{"formula": "trigonal Br1 O6 Sr1 Tl1", "sg": "P312, No. 149", "case": "constrained to the SrTlO₆I lattice", "xc": "GGA-PBEsol", "shear modulus (Hill average) [GPa]": 29.11, "Young's modulus (Hill average) [GPa]": 75.74, "elastic constant C11 [GPa]": 143.1, "elastic constant C12 [GPa]": 79.24, "elastic constant C13 [GPa]": 27.82}
{"formula": "cubic Ir1 Mn1 Mo1 Ta1", "sg": "P-43m, No. 215", "xc": "GGA-PBEsol", "energy relative to the F-43m order [meV/atom]": 18.27, "shear modulus (Hill average) [GPa]": 90.73, "Young's modulus (Hill average) [GPa]": 242.4, "highest zone-centre vibration of the computed cell [cm⁻¹]": 252.3, "Poisson's ratio (Hill average)": 0.336, "longitudinal speed of sound in a polycrystal [km/s]": 4.992}
{"formula": "hexagonal Al5 Co2", "sg": "P6₃/mmc, No. 194", "case": "ε_biax = +0.8% in the (11-20) plane", "experiment": "unstrained Al5 Co2 (P63/mmc): volume 13.67 Å³/atom (diffraction)", "xc": "GGA-PBEsol", "volume [Å³/atom]": 13.6}
{"formula": "tetragonal In1 Pt2 Sb1 Ti2", "sg": "I-42d, No. 122", "xc": "PBEsol+DMFT", "largest lasting moment of a d shell in the paramagnet [μB]": 0.000, "largest instantaneous moment of a d shell [μB]": 1.600}
{"formula": "C2H6N10O2", "sg": "P-1", "experiment": "a = 4.75, b = 5.893, c = 6.704 Å (single crystal, 153.15 K, single-crystal X-ray diffraction, on the paper's own axes)", "xc": "HSE06+D3", "lattice constant a [Å]": 4.711, "lattice constant b [Å]": 6.027, "lattice constant c [Å]": 6.803, "density [g/cm³]": 1.855, "mean distance to the nearest neighbour [Å]": 1.208, "shortest distance from C to its first shell of neighbours [Å]": 1.330}
{"formula": "orthorhombic ordered Sn₀.₅Ge₀.₅O₂", "sg": "Cmmm, No. 65", "case": "biaxially strained by +2.4% in the (100) plane, cell otherwise fixed", "xc": "HSE", "computed band gap [eV]": 2.34}
{"formula": "orthorhombic In2 Ir2 Ni1 Si1 Ti3", "sg": "Ama2, No. 40", "xc": "HSE", "computed band gap [eV]": 0.00}
{"formula": "monoclinic Ni1 P1 S3", "sg": "C2/m, No. 12", "case": "+1% axial strain in the [100] direction", "experiment": "unstrained Ni1 P1 S3 (monoclinic layered, C2/m): band gap 1.8 eV (single crystal, spectroscopic ellipsometry)", "xc": "HSEsol", "computed band gap [eV]": 2.67}
{"formula": "tetragonal Cu2 O2 Sc1 Se2 Y1", "sg": "P4mm, No. 99", "xc": "LAK", "mean electron mass [m_e]": 2.07}
{"formula": "triclinic Ge1 Pd4", "sg": "P-1, No. 2", "xc": "r²SCAN", "volume [Å³/atom]": 14.9}
{"formula": "monoclinic Po1 S2 Sn6 Te3", "sg": "C2/m, No. 12", "case": "+1.5% axial strain in the [010] direction", "xc": "GGA-PBEsol", "energy relative to the unstrained cell [meV/atom]": 0.807, "uniaxial stress, positive in tension [GPa]": 0.591}
{"formula": "trigonal Ag1 Co3 Cu4 In4", "sg": "P3m1, No. 156", "xc": "PET-OMat-S (machine-learned potential)", "elastic constant C11 [GPa]": 153.3, "elastic constant C12 [GPa]": 82.12, "elastic constant C13 [GPa]": 87.66, "elastic constant C33 [GPa]": 117.6, "elastic constant C44 [GPa]": 16.26}
{"formula": "orthorhombic Au1 F6 I1", "sg": "Immm, No. 71", "xc": "WC", "computed smallest direct gap [eV]": 1.575}
{"formula": "rhombohedral Cl3 Cs1", "sg": "R-3m, No. 166", "xc": "r²SCAN", "energy of formation [eV/atom]": -1.17}
{"formula": "tetragonal Co2 Fe5 Ni1", "sg": "P4/mmm, No. 123", "xc": "GGA-PBEsol", "net moment [μB/atom]": 2.17}
{"formula": "monoclinic Mo2 O8 Ti1 W1", "sg": "Cm, No. 8", "xc": "PET-OMat-S (machine-learned potential)", "shear modulus (Hill average) [GPa]": 49.54, "Young's modulus (Hill average) [GPa]": 134.0, "Poisson's ratio (Hill average)": 0.352, "longitudinal speed of sound in a polycrystal [km/s]": 6.277, "transverse speed of sound in a polycrystal [km/s]": 2.996, "elastic Debye temperature [K]": 417.9}